* trigonal InGa<sub>3</sub>B<sub>2</sub>N<sub>6</sub> (P3m1, trigonal): PBEsol lattice constant a 3.043 Å, unit cell dimension c 15.19 Å, D<sub>calc</sub> 5.860 g/cc, ⟨d<sub>NN</sub>⟩ 1.767 Å
* orthorhombic HfMoTiN<sub>3</sub> (Imm2, orthorhombic), under biaxial strain of +2% in the (001) plane: PBE lattice constant a 3.143 Å, lattice parameter b 4.457 Å, unit cell dimension c 9.238 Å, D<sub>calc</sub> 9.349 g/cc, ⟨d<sub>NN</sub>⟩ 2.167 Å, shortest bond length from Mo to its first coordination sphere 2.178 Å
* orthorhombic ordered Sn<sub>0.5</sub>Ge<sub>0.25</sub>Si<sub>0.25</sub> (Pmm2, orthorhombic), uniaxial strain ε = -2.25% along [100]: PBE lattice constant a 4.190 Å, lattice parameter b 4.352 Å, unit cell dimension c 6.237 Å, D<sub>calc</sub> 4.936 g/cc, ⟨d<sub>NN</sub>⟩ 2.573 Å, shortest bond length from Si to its first coordination sphere 2.494 Å
* orthorhombic Co<sub>2</sub>P, uniaxial strain ε = -1.5% along [001]: PBEsol lattice constant a 5.455 Å, lattice parameter b 3.483 Å, unit cell dimension c 6.434 Å, D<sub>calc</sub> 8.089 g/cc, ⟨d<sub>NN</sub>⟩ 2.145 Å, shortest bond length from P to its first coordination sphere 2.110 Å [lab value: Co2P (Pnma): a = 5.646, b = 3.513, c = 6.608 Å (diffraction, on the paper's own axes); unstrained Co2P (Pnma): density = 7.4 g/cm³ (pycnometry)]
* tetragonal PtNi<sub>3</sub>AuZn<sub>3</sub> (P-4m2, tetragonal): PBE lattice constant a 3.768 Å, unit cell dimension c 7.551 Å, D<sub>calc</sub> 11.84 g/cc, ⟨d<sub>NN</sub>⟩ 2.654 Å, shortest bond length from Pt to its first coordination sphere 2.664 Å, distance from Pt to its farthest first-shell neighbor 2.687 Å
* monoclinic Hf<sub>2</sub>CN (C2/m, monoclinic), uniaxial strain ε = -3% along [100]: PBEsol lattice constant a 10.36 Å, lattice parameter b 3.248 Å, unit cell dimension c 9.125 Å, D<sub>calc</sub> 13.65 g/cc, ⟨d<sub>NN</sub>⟩ 2.237 Å, shortest bond length from C to its first coordination sphere 2.215 Å
* rhombohedral TiSiC<sub>2</sub> (R3m, rhombohedral): PBEsol lattice constant a 3.169 Å, unit cell dimension c 15.99 Å, D<sub>calc</sub> 3.580 g/cc, ⟨d<sub>NN</sub>⟩ 1.928 Å
* cubic Hf<sub>4</sub>C<sub>3</sub>N (Pm-3m, cubic): PBE lattice constant a 4.619 Å, D<sub>calc</sub> 12.87 g/cc, ⟨d<sub>NN</sub>⟩ 2.310 Å
* orthorhombic BaTiO<sub>3</sub> (Amm2, orthorhombic), uniaxial strain ε = +1% along [010]: PBE lattice constant a 3.964 Å, lattice parameter b 5.866 Å, unit cell dimension c 5.878 Å, D<sub>calc</sub> 5.667 g/cc, ⟨d<sub>NN</sub>⟩ 2.064 Å, shortest bond length from Ba to its first coordination sphere 2.785 Å [lab value: BaTiO3 (Amm2): a = 3.99, b = 5.669, c = 5.682 Å (diffraction, on the paper's own axes); unstrained BaTiO3 (tetragonal, P4mm): density = 6.06 g/cm³ (single crystal, 299 K)]
* HoTiCo11 (Imm2): PBE lattice constant a 4.665 Å, lattice parameter b 8.324 Å, unit cell dimension c 8.304 Å
* Ga5AlN4P2 (P3m1), -3% biaxial strain in the (0001) plane: PBE lattice constant a 3.311 Å, unit cell dimension c 17.35 Å, D<sub>calc</sub> 4.975 g/cc, ⟨d<sub>NN</sub>⟩ 2.024 Å, shortest bond length from Ga to its first coordination sphere 1.965 Å, distance from Ga to its farthest first-shell neighbor 2.228 Å
* rock-salt InAs: PBE lattice constant a 5.751 Å, D<sub>calc</sub> 6.626 g/cc, ⟨d<sub>NN</sub>⟩ 2.875 Å [lab value: InAs (cubic, F-43m): density = 5.67 g/cm³ (298 K)]
* orthorhombic LaPdFeGe<sub>2</sub> (F222, orthorhombic): PBEsol lattice constant a 5.980 Å, lattice parameter b 5.998 Å, unit cell dimension c 10.17 Å, D<sub>calc</sub> 8.128 g/cc, ⟨d<sub>NN</sub>⟩ 2.616 Å, shortest bond length from Ge to its first coordination sphere 2.455 Å
* HgZn3S2Se2 (Cm), +0.75% uniaxial strain along [100]: r2SCAN lattice constant a 27.24 Å, lattice parameter b 3.965 Å, unit cell dimension c 6.959 Å, D<sub>calc</sub> 5.662 g/cc, ⟨d<sub>NN</sub>⟩ 2.401 Å, shortest bond length from Hg to its first coordination sphere 2.519 Å
* alpha-Sr<sub>3</sub>P<sub>2</sub>O<sub>8</sub> (R-3m, rhombohedral), uniaxial strain ε = +2% along [11-20]: r2SCAN lattice constant a 5.391 Å, unit cell dimension c 19.76 Å, D<sub>calc</sub> 4.475 g/cc, ⟨d<sub>NN</sub>⟩ 1.757 Å, shortest bond length from Sr to its first coordination sphere 2.431 Å, distance from Sr to its farthest first-shell neighbor 2.800 Å [lab value: unstrained Sr3P2O8 (palmierite, R-3m): a = 5.388, c = 19.786 Å; unstrained Sr3P2O8 (trigonal, R-3m): density = 4.53 g/cm³]
* monoclinic HfCu<sub>3</sub>O<sub>4</sub> (P2/m, monoclinic), under 1.5 GPa pressure: r2SCAN lattice constant a 5.453 Å, lattice parameter b 3.133 Å, unit cell dimension c 6.044 Å, D<sub>calc</sub> 7.287 g/cc, ⟨d<sub>NN</sub>⟩ 1.886 Å, average distance from the Hf site to its 6 nearest neighbors 2.066 Å
* hexagonal TiTa<sub>8</sub>AlC<sub>6</sub> (P-6m2, hexagonal), under biaxial strain of +2.4% in the (0001) plane: PBEsol lattice constant a 3.178 Å, unit cell dimension c 24.11 Å, D<sub>calc</sub> 12.55 g/cc, ⟨d<sub>NN</sub>⟩ 2.294 Å, shortest bond length from C to its first coordination sphere 2.176 Å, distance from C to its farthest first-shell neighbor 2.255 Å
* monoclinic ScAl<sub>5</sub>N<sub>6</sub> (C2/m, monoclinic), uniaxial strain ε = -2% along [010]: PBEsol lattice constant a 5.084 Å, lattice parameter b 8.598 Å, unit cell dimension c 5.080 Å, D<sub>calc</sub> 4.197 g/cc, ⟨d<sub>NN</sub>⟩ 1.999 Å, shortest bond length from Sc to its first coordination sphere 2.120 Å
* trigonal InGa<sub>2</sub>PAs<sub>2</sub> (P3m1, trigonal): PBE lattice constant a 4.106 Å, unit cell dimension c 10.12 Å, D<sub>calc</sub> 4.889 g/cc, ⟨d<sub>NN</sub>⟩ 2.473 Å
* monoclinic AlGaV<sub>2</sub>Se<sub>8</sub> (C2, monoclinic), under biaxial strain of +0.75% in the (001) plane: PBEsol lattice constant a 7.767 Å, lattice parameter b 10.23 Å, unit cell dimension c 7.674 Å, D<sub>calc</sub> 4.523 g/cc, ⟨d<sub>NN</sub>⟩ 2.301 Å, shortest bond length from Se to its first coordination sphere 2.277 Å
* hexagonal Ga<sub>2</sub>SbI (P-6m2, hexagonal): rev-vdW-DF2 lattice constant a 4.128 Å, unit cell dimension c 18.67 Å, D<sub>calc</sub> 4.678 g/cc, ⟨d<sub>NN</sub>⟩ 2.803 Å
* hexagonal AlBN<sub>2</sub> (P-62m, hexagonal): rev-vdW-DF2 lattice constant a 4.895 Å, unit cell dimension c 6.431 Å, D<sub>calc</sub> 2.456 g/cc, ⟨d<sub>NN</sub>⟩ 1.557 Å
* monoclinic NaLi<sub>5</sub>Mn<sub>3</sub>F<sub>18</sub> (C2, monoclinic): PBE+U lattice constant a 14.95 Å, lattice parameter b 8.668 Å, unit cell dimension c 4.816 Å, conventional unit cell angle β 91.20 deg
* WC-type NbN (P-6m2): PBE lattice constant a 2.960 Å, unit cell dimension c 2.881 Å, D<sub>calc</sub> 8.123 g/cc, ⟨d<sub>NN</sub>⟩ 2.235 Å, shortest bond length from N to its first coordination sphere 2.235 Å, distance from N to its farthest first-shell neighbor 2.235 Å [lab value: a = 2.95 Å (WC type, Nb-rich limit of homogeneity range); NbN (δ, cubic, B1 (rock-salt), Fm-3m): density = 8.47 g/cm³ (calculated from X-ray lattice constants)]